First-principles data

Within DFT (PBEsol), trigonal CaMg5Sb4 in #164 (remark: without LO-TO splitting) is found to have a highest zone-center phonon frequency of 248 cm-1.

hexagonal Ti4CuGaC2 in #187 was studied in DFT (PBEsol) (remark: without LO-TO splitting), where its highest zone-center phonon frequency equals 648 cm-1.

Within PET-OMat-S (machine-learned potential), monoclinic IrN2 in #14 (under uniaxial strain of +0.75% in the [100] direction) (remark: without LO-TO splitting) is found to have a highest zone-center phonon frequency of 834 cm-1.

Within DFT (PBEsol), trigonal Sr3Ag2Mg2P4 in #164 (-1% equibiaxial strain in (10-10)) (remark: without LO-TO splitting) is found to have a highest zone-center phonon frequency of 337 cm-1.

Within r2SCAN meta-GGA, Sn3Ge4 in R-3m (remark: without LO-TO splitting) is found to have a highest zone-center phonon frequency of 269 cm-1.

Within optB88-vdW, tetragonal HgSnN2 in #122 (in the unit cell of CdSnN2) (remark: without LO-TO splitting) is found to have a highest zone-center phonon frequency of 630 cm-1.

orthorhombic CaGa2O4 in #63 (in the unit cell of CaIn2O4) was studied in DFT (PBEsol) (remark: without LO-TO splitting), where its highest zone-center phonon frequency equals 505 cm-1.

Within GFN1-xTB (tight binding), rhombohedral In5NP2As2 in #160 (-2.4% equibiaxial strain in (0001)) (remark: without LO-TO splitting) is found to have a highest zone-center phonon frequency of 446 cm-1.

monoclinic Fr2Ag3Cl5 in #12 was studied in HSE06 hybrid DFT (remark: without LO-TO splitting), where its highest zone-center phonon frequency equals 213 cm-1.

Within GFN1-xTB (tight binding), Pb3MgSe4 in P4/mmm (remark: without LO-TO splitting) is found to have a highest zone-center phonon frequency of 186 cm-1.

orthorhombic H2HgNCl in #51 (+1% uniaxial deformation along [010], cell otherwise fixed) was studied in MACE-MPA-0+D3(BJ) (machine-learned potential) (remark: without LO-TO splitting), where its highest zone-center phonon frequency equals 3230 cm-1.

ZnO2 in Pa-3 (-4.5% biaxial strain in the (001) plane, other dimensions held) was studied in DFT (PBEsol) (remark: without LO-TO splitting), where its highest zone-center phonon frequency equals 920 cm-1.

CdMg4S4Se in I-4m2 (-4.5% biaxial strain in the (110) plane) was studied in r2SCAN+D4 (remark: without LO-TO splitting), where its highest zone-center phonon frequency equals 404 cm-1.

Al5P2Sb3 in I-4m2 was studied in PET-OMat-S+D3(BJ) (machine-learned potential) (remark: without LO-TO splitting), where its highest zone-center phonon frequency equals 408 cm-1.

Within r2SCAN meta-GGA, scheelite-type ScVO4 in #88 ((110) plane strained biaxially by +2%, remaining dimensions unchanged) (remark: without LO-TO splitting) is found to have a highest zone-center phonon frequency of 822 cm-1. Experimentally, unstrained ScVO4 (I41/a) has a highest zone-centre phonon of 826.1 cm⁻¹ (powder, Raman).

orthorhombic Pt3PdSi2 in #21 was studied in DFT (PBEsol) (remark: without LO-TO splitting), where its highest zone-center phonon frequency equals 387 cm-1.

MnHfO3 in R-3 was studied in r2SCAN meta-GGA (remark: without LO-TO splitting), where its highest zone-center phonon frequency equals 651 cm-1.

monoclinic LuScAu2O6 in #10 was studied in DFT (PBEsol) (remark: without LO-TO splitting), where its highest zone-center phonon frequency equals 762 cm-1.

Within r2SCAN+D3(BJ), rhombohedral InGaAl2O6 in #160 (remark: without LO-TO splitting) is found to have a highest zone-center phonon frequency of 732 cm-1.

Within HISS, tetragonal MgIrGa in #107 (remark: doubtful: differences from other cells or methods may come from unequal k-meshes, smearings or other settings; without LO-TO splitting) is found to have a highest zone-center phonon frequency of 341 cm-1.

Within r2SCAN meta-GGA, orthorhombic WAlO4 in #65 (under uniaxial strain of -4.5% in the [001] direction) (remark: without LO-TO splitting) is found to have a highest zone-center phonon frequency of 903 cm-1.

monoclinic BiSbTe2I2 in #6 was studied in MACE-MPA-0+D3(BJ) (machine-learned potential) (remark: without LO-TO splitting), where its highest zone-center phonon frequency equals 170 cm-1.

trigonal Sc6O in #162 (under uniaxial strain of -4.5% in the [0001] direction) was studied in SevenNet-l3i5 (machine-learned potential) (remark: without LO-TO splitting), where its highest zone-center phonon frequency equals 440 cm-1.

Within DFT (PBEsol), B19 TiPd ([001], [100] shear strain component = +3.38%) (remark: without LO-TO splitting) is found to have a highest zone-center phonon frequency of 250 cm-1.